DFT results

CoNi2Si6 (P-3m1), neutral Si antisite on the Ni site, 36-atom cell, from the pure elements
functional: MACE-MPA-0 (machine-learned potential)
energy of formation: 2.91 eV

L12 Ni3Pd
functional: r2SCAN
electronic DOS in a window of about ±0.4 eV centered on the Fermi energy: 1.177 states/eV per atom
spin polarization near the Fermi level: -75.09 %
highest spin moment of any atom: 0.893 Bohr magnetons
mixing energy relative to Ni and Pd in the Fm-3m structure: 32.78 meV/atom

FeGe2Mn (100) surface (P21), 13.9 Å film
functional: PBEsol
surface formation energy: 1.67 J m⁻²

Al5In2 (100) surface (C2/m), 4.5 Å film
functional: PBE
remark: doubtful: it includes the strain energy of another functional's geometry
surface formation energy: 0.82 J m⁻²

AgCuNiSn (110) surface (F-43m), 6.6 Å film
functional: LDA
electronic DOS in a window of about ±0.2 eV centered on the Fermi energy: 0.517 states/eV per atom

ordered Sn0.5Ge0.5 (R-3m), Ge-site P, 12.5% P
functional: PBEsol
electronic DOS in a window of about ±0.4 eV centered on the Fermi energy: 0.171 states/eV per atom

TiWAlSn3 (Cc)
functional: PBEsol
volume: 20.1 Å³/atom

NiAs-type BiNi (10-10) surface, 10.9 Å film
functional: LDA
calculated bandgap: 0.00 eV
expt.: bulk BiNi (B8_1, P63/mmc): band gap = 0 eV (a metal, no gap)

GeN2OSi (Cm), neutral vacancy on the Si sublattice, 30-atom cell
functional: LDA
total magnetization of the cell: 4 Bohr magnetons
highest spin moment of any atom: 0.586 Bohr magnetons

InGaO3 (R32)
functional: PBEsol
volume: 11.2 Å³/atom
expt.: InGaO3 (P63/mmc): volume = 11.42 Å³/atom (diffraction)

AuGa (Pnma)
functional: PBEsol
electronic DOS in a window of about ±0.2 eV centered on the Fermi energy: 0.262 states/eV per atom

β-Li2SO4 (P21/c)
functional: SevenNet-0 (machine-learned potential)
formation energy from the elements: -1.94 eV per atom
expt.: formation enthalpy = -1434.4 kJ/mol (298 K)

Sn2S3Se (C2/m)
functional: PBE+D3(BJ)
volume: 23.2 Å³/atom

ordered Al0.25Ga0.75N (Cm)
functional: MS2
hole effective mass (harmonic mean over directions): 0.507 m₀

CdI2-type PdTe2, neutral vacancy on the Pd sublattice, 27-atom cell, Te-rich
functional: PBEsol
energy of formation: 0.60 eV

Ge5MoSiW2 (C2)
functional: PBEsol
calculated density: 10.77 g cm⁻³
mean nearest-neighbour distance: 2.608 Å
a: 4.746 Å
b lattice parameter: 8.254 Å
lattice parameter c: 6.729 Å
cell angle beta (conventional cell): 90.23 degrees

ordered InP0.75Sb0.25 (P-43m)
functional: r2SCAN
a: 6.067 Å

Heusler Co2FeIn (Fm-3m)
functional: PBEsol
remark: doubtful
electronic DOS in a window of about ±0.2 eV centered on the Fermi energy: 0.330 states/eV per atom
spin polarization near the Fermi level: 26.45 %

CuGe2SrZn (100) surface (I-4m2), 6.3 Å film
functional: PET-OMat-S (machine-learned potential)
surface formation energy: 0.82 J m⁻²

CdZnS2 (P63mc), (10-10) surface, 3.5 Å film
functional: PW91
remark: doubtful: it includes the strain energy of another functional's geometry
surface formation energy: 0.34 J m⁻²

4H-Ge (P63/mmc), (0001) surface, 19.7 Å film, hydrogen-capped
functional: LDA
remark: doubtful: it includes the strain energy of another functional's geometry
γ (relative to bulk and molecular H2): 0.229 J m⁻²

SSeTa (P63mc), atomically thin sheet, 1 layer
functional: PBE+D3(BJ)
cleaving energy: 0.58 J m⁻²

ordered PbS0.25Se0.5Te0.25 (Pmmm)
functional: LAK
remark: doubtful
electron effective mass: 0.18 m₀

Ag2HgSr (Cmcm)
functional: PET-OMAD-S (machine-learned potential)
polycrystalline shear modulus in the Voigt-Reuss-Hill approximation: 15.34 GPa
aggregate Young's modulus Y (VRH): 41.98 GPa

ordered Ta0.5Nb0.5N (Amm2), neutral vacancy on the Ta sublattice, under +3% of biaxial strain in the (11-20) plane, 32-atom cell
functional: r2SCAN
electronic DOS in a window of about ±0.4 eV centered on the Fermi energy: 0.215 states/eV per atom

ordered Mg0.5Cd0.5Se (I-42d)
functional: PBEsol
formation energy from the elements: -0.89 eV per atom

Mg3Au (P-3c1), (0001) surface, 8.6 Å film
functional: PBE
workfunction: 3.32 eV

W2Ni (I4/mmm), (101) surface, 8.9 Å film
functional: RPBE
electronic DOS in a window of about ±0.2 eV centered on the Fermi energy: 0.825 states/eV per atom

cassiterite (O2Sn), (100) slab, 9.5 Å film
functional: LDA
electron affinity χ: 6.82 eV
expt.: O2Sn (P42/mnm): electron affinity = 4.9 eV

NW (10-10) surface (P63mc), 5.0 Å film
functional: PBEsol
workfunction: 5.01 eV
expt.: NW (phase not stated): work function = 5 eV

Mg4GeSiO8 (P3m1), neutral O interstitial, 28-atom cell, from the pure elements
functional: MACE-MPA-0+D3(BJ) (machine-learned potential)
energy of formation: 1.64 eV

In2GaP3 (P3m1), neutral P vacancy (next to 1 Ga and 3 In), 24-atom cell
functional: r2SCAN
average outward breathing displacement of the defect's nearest neighbours: -0.159 Å
maximum displacement of a host atom from its unrelaxed position: 0.308 Å